Computed values

[PBEsol] tetragonal LiMgInSn [#99]: cell volume per atom = 21.4 Å³/atom
[r²SCAN] tetragonal LaPd₃ [#139]: cell volume per atom = 18.9 Å³/atom [expt.: LaPd3 (Pm-3m): volume = 18.89 Å³/atom (diffraction)]
[r²SCAN] monoclinic ReAuP₄ [#12]: cell volume per atom = 17.7 Å³/atom
[r²SCAN] monoclinic Ca₃Ag₇Ga₂ [#12], NM calculation: cell volume per atom = 20.6 Å³/atom
[r²SCAN] beta-BaP₂O₆: cell volume per atom = 14.1 Å³/atom [expt.: volume = 13.95 Å³/atom (293 K, diffraction)]
[r²SCAN] orthorhombic SrPtGe [#62]: cell volume per atom = 21.6 Å³/atom
[r²SCAN] tetragonal CsZn₄P₃ [#123]: cell volume per atom = 21.4 Å³/atom [expt.: volume = 21.56 Å³/atom (200 K, diffraction)]
[PBEsol] cubic SrCaAu₂ [#225]: cell volume per atom = 24.7 Å³/atom